We ran HSE06 on ordered CsLaZn₀.₅Cd₀.₅S₃ (No. 38) and found that its theoretical minimum direct band gap is 3.694 eV.

We ran PBEsol on grumiplucite (HgBi₂S₄) (No. 12) and found that its theoretical minimum direct band gap is 0.906 eV. As measured, HgBi2S4 (C2/m) has a band gap of 1.41 eV (powder, diffuse reflectance).

We ran DD-r²SCANH on MgHgIn2F10 (P-1) and found that its theoretical minimum direct band gap is 7.450 eV.

We ran HSE06 on Sc₆TeS₁₂ (No. 148) and found that its theoretical minimum direct band gap is 0.536 eV.

When SrTiN2 (P4/nmm) is calculated with HSE06, the theoretical minimum direct band gap is 1.901 eV. In experiments on SrTiN2 (P4/nmm), the band gap is 1.63 eV (polycrystal, optical absorption edge).

When CsRbGeCl₄ (No. 107) (uniaxial strain ∥ [110]: +2%) is calculated with HSE06, the theoretical minimum direct band gap is 2.318 eV, the ΔE vs. the undeformed cell is 0.895 meV/atom and the uniaxial tensile stress (negative in compression) is 0.421 GPa.

We ran DD-RSH-CAM+SOC on BaAsBS₄ (No. 12) and found that its theoretical minimum direct band gap is 3.831 eV.

We ran RS-DDH on CsRbTe (No. 131) and found that its theoretical minimum direct band gap is 3.510 eV.

We ran r2SCAN on Tl₃AsSe₃ (No. 160) (at 1.5 GPa) and found that its theoretical minimum direct band gap is 0.715 eV. Experiment gives Tl3AsSe3 (R3m) at ambient pressure a band gap of 1.3 eV.

When CaPb2SnTe4 (P4/mmm) is calculated with GW (G0W0 from r²SCAN), the theoretical minimum direct band gap is 0.885 eV.

When ordered AlP₀.₈Sb₀.₂ (No. 82) ((001) in-plane biaxial strain of -3%) is calculated with HSE06, the theoretical minimum direct band gap is 2.041 eV.

When ordered ZnSe₀.₅Te₀.₅ (No. 156) is calculated with GW (G0W0 from r²SCAN), the theoretical minimum direct band gap is 1.762 eV. As measured, ZnSe0.5Te0.5 (alloy, F-43m) has a band gap of 2.3 eV.

When ordered Hg₀.₄Zn₀.₆S (No. 160) (uniaxial strain ∥ [112̄0]: -1%) is calculated with HSE06, the theoretical minimum direct band gap is 1.548 eV, the ΔE vs. the undeformed cell is 0.467 meV/atom and the uniaxial tensile stress (negative in compression) is -0.675 GPa.

We ran HSE06 on LiYTeSe (No. 160) and found that its theoretical minimum direct band gap is 3.014 eV.

We ran rSCAN on RbKNaSb (No. 186) and found that its theoretical minimum direct band gap is 0.673 eV.

When BaLa2TiO6 (R3) is calculated with PBE0, the theoretical minimum direct band gap is 5.911 eV.

We ran HSE06 on wurtzite-stannite Ag₂ZnSiS₄ ((001) in-plane biaxial strain of +1%) and found that its theoretical minimum direct band gap is 2.559 eV. Measurements on unstrained Ag2ZnSiS4 (Pc) find an optical gap of 3.28 eV (at an unstated temperature, by diffuse reflectance spectroscopy).

When LaBiAl₂O₆ (No. 44) (uniaxial strain ∥ [100]: +3%) is calculated with LAK, the theoretical minimum direct band gap is 4.465 eV.

When CsGeF3 (R3c) is calculated with optB88-vdW, the theoretical minimum direct band gap is 4.479 eV.

When CdHfN₂ (No. 166) is calculated with HSE06, the theoretical minimum direct band gap is 3.318 eV.

We ran HSE06 on Zn₆S₂Te₃Se (No. 8) and found that its theoretical minimum direct band gap is 1.384 eV and its mh* (harmonic average over directions) is 0.282 m0.

We ran HSE06+D3(BJ) on ordered Al₂S₂Te₀.₅Se₀.₅ (No. 8) ((100) biaxial strain, ε∥ = -4.5%, ε⊥ = 0) and found that its theoretical minimum direct band gap is 1.577 eV, its ΔE vs. the undeformed cell is 52.27 meV/atom and its mean in-plane stress (negative in compression) is -9.773 GPa.

When Sr₄PbS₅ (No. 139) is calculated with HSE06, the theoretical minimum direct band gap is 1.992 eV.

We ran DD-RSH-CAM on Mg2CdZnTe4 (Cm) (-0.75% uniaxial strain along [010]) and found that its theoretical minimum direct band gap is 2.728 eV.

When CN (Pnnm) (-3% biaxial strain in the (010) plane) is calculated with HSE06, the theoretical minimum direct band gap is 6.515 eV, the ΔE vs. the undeformed cell is 38.69 meV/atom and the mean in-plane stress (negative in compression) is -35.39 GPa.

When ordered GaP₀.₂₅As₀.₂₅Sb₀.₅ (No. 38) is calculated with r²SCANh, the theoretical minimum direct band gap is 0.815 eV.

We ran r²SCAN+rVV10 on ordered ZrS₀.₅Se₀.₅Te (No. 160) and found that its theoretical minimum direct band gap is 0.946 eV.

When B₃As₂Sb (No. 156) is calculated with r2SCAN, the theoretical minimum direct band gap is 1.735 eV.

We ran PBE0 on ordered Mg₀.₂₅Cd₀.₂₅Hg₀.₅Se (No. 121) (uniaxial strain ∥ [100]: -1.6%) and found that its theoretical minimum direct band gap is 1.665 eV, its ΔE vs. the undeformed cell is 0.594 meV/atom and its uniaxial tensile stress (negative in compression) is -0.409 GPa.

We ran PBEsol+D3(BJ)+SOC on SrAc₂S₂H₄ (No. 139) and found that its theoretical minimum direct band gap is 1.555 eV.

We ran TASK on 2H-MoTe₂ (No. 194) (uniaxial strain ∥ [112̄0]: +0.5%) and found that its theoretical minimum direct band gap is 1.115 eV. Experimentally, MoTe2 (P63/mmc) has a smallest direct gap of 1.06 eV (roughly, as the A exciton's energy, at an unstated temperature, by spectroscopic ellipsometry, on exfoliated multilayer flakes).

We ran GW (G0W0 from HSE06) on K₃Ta₂SbO₉ (No. 164) and found that its theoretical minimum direct band gap is 5.262 eV.